Simulation summary

LiPtAl2 (Fm-3m) was studied in PET-OMAD-S (machine-learned potential), where its volume per atom equals 13.8 A^3/atom. In the lab, LiPtAl2 (Fm-3m) shows a volume of 13.44 Å³/atom (diffraction).